Mn2CoZn [P4mm, no. 99], pressure: 2.5 GPa
functional: r2SCAN
lowest optical phonon at the zone centre (negative if imaginary): 175.1 cm⁻¹

ZrTaPt [P4/nmm, no. 129]
functional: MS1
formation energy: -0.53 eV/atom

K3LuBr6 [C2/m, no. 12]
functional: r2SCAN+D3(BJ)-ATM
theoretical band gap: 5.02 eV

Ru2CO [I41/amd]
functional: HSE06
formation energy: 0.34 eV/atom

CuGe4SSe4 [R3m, no. 160]
functional: PBEsol
remark: without LO-TO splitting
highest zone-center phonon frequency: 320 cm-1

InB3Sb4 [R3m, no. 160], pressure: 10 GPa
functional: SCAN+rVV10
volume: 19.1 Å³/atom

Al2InP3 [P6322, no. 182], biaxial ε_∥ = -2.4%, (10-10) plane
functional: r2SCAN
lowest optical phonon at the zone centre (negative if imaginary): -46.71 cm⁻¹

Na2CdO2 [I4/mmm]
functional: PBEsol+D3
remark: without LO-TO splitting
highest zone-center phonon frequency: 631 cm-1

Ba2Mg2SeS3 [Pmm2], +2% uniaxial strain along [001], other dimensions held
functional: PBEsol
energy relative to the unstrained cell: 2.925 meV/atom
uniaxial stress, positive in tension: 1.789 GPa

Ni5GaAs [P4/mmm, no. 123]
functional: HSE06
theoretical band gap: 0.00 eV

TaMoSi4C6 [P3m1]
functional: MACE-MPA-0 (machine-learned potential)
remark: without LO-TO splitting
highest zone-center phonon frequency: 736 cm-1

scheelite-type ScVO4 [I41/a, no. 88]
functional: LDA
formation energy: -3.23 eV/atom

ZrV5C6 [P4/mmm, no. 123]
functional: HSE06
remark: doubtful: it includes the strain energy of another functional's geometry
formation energy: -0.50 eV/atom

Rb3ClI2 [P-3m1, no. 164]
functional: PBEsol
lowest optical phonon at the zone centre (negative if imaginary): 39.39 cm⁻¹
mean electronic relative permittivity: 2.753
long-wavelength refractive index (mean over directions): 1.659
birefringence (extraordinary less ordinary index): -0.007

CSe2 [C2/c, no. 15]
functional: LDA
volume: 26.1 Å³/atom

La2O3 [Pbcn, no. 60]
functional: r2SCAN
volume: 17.3 Å³/atom
lab value: La2O3 (Ia-3): volume 18.62 Å³/atom (diffraction)

Zr4CN3 [R-3m, no. 166], pressure: 3 GPa
functional: PBEsol
volume: 11.9 Å³/atom

A15 Nb3Bi
functional: WC
volume: 19.1 Å³/atom

LaPtGe3 [I4mm, no. 107], under uniaxial strain of -1.5% in the [001] direction
functional: PBEsol
remark: without LO-TO splitting
highest zone-center phonon frequency: 243 cm-1

CrGe4 [Im-3m, no. 229]
functional: AM05
remark: without LO-TO splitting
highest zone-center phonon frequency: 340 cm-1

BaLaZn2Ga2 [P-3m1, no. 164]
functional: HSE06
lowest optical phonon at the zone centre (negative if imaginary): 49.89 cm⁻¹

SrCaCdAsSb [Cmc21, no. 36]
functional: vdW-DF-cx
formation energy: -0.99 eV/atom

K2Lu4TaNbO12 [Cm, no. 8]
functional: PBE0+SOC
energy of mixing from KLu2NbO6 and KLu2TaO6 in the C2/m structure: 0.013 meV/atom

MgCd2HgS4 [Pm]
functional: PBEsol
bulk modulus: 60 GPa

CdHg3Zn2Te6 [P3m1]
functional: PBEsol
lowest optical phonon at the zone centre (negative if imaginary): 16.60 cm⁻¹
mean lattice thermal conductivity at 300 K: 1.521 W/(m K)
lattice thermal conductivity across the c axis at 300 K: 1.772 W/(m K)
mean lattice thermal conductivity at 300 K with a single isotope of each element: 1.533 W/(m K)

SnPbSi2O8 [Cmm2, no. 35]
functional: PET-OMAD-S (machine-learned potential)
remark: without LO-TO splitting
highest zone-center phonon frequency: 811 cm-1

Ta2V2GeSi [P4mm, no. 99]
functional: HSE06
theoretical band gap: 0.00 eV

Mn2AlB2 MAB phase [Cmmm], -1% uniaxial strain along [100]
functional: r2SCAN+rVV10
density of states within about 0.2 eV of the Fermi level: 0.314 states/eV per atom
spin polarisation near the Fermi level: 68.32 %
largest spin moment on one atom: 0.535 μB
energy relative to the unstrained cell: 1.074 meV/atom
uniaxial stress, positive in tension: -3.892 GPa
lab value: unstrained Mn2AlB2 (Cmmm): ordered moment 0.71 μB (for Mn, 1.6 K, neutron powder diffraction)

CuGePS [R3m, no. 160]
functional: WC
remark: without LO-TO splitting
highest zone-center phonon frequency: 400 cm-1

CdZnSeTe [P3m1, no. 156], biaxial ε_∥ = -4.5%, (0001) plane
functional: HSE06
lowest optical phonon at the zone centre (negative if imaginary): 23.34 cm⁻¹

Li2ZrCl6 [R-3, no. 148]
functional: optB88-vdW
volume: 22.3 Å³/atom

AlBAs2 [P-4m2, no. 115], biaxial ε_∥ = -3%, (100) plane
functional: r2SCAN
remark: without LO-TO splitting
highest zone-center phonon frequency: 655 cm-1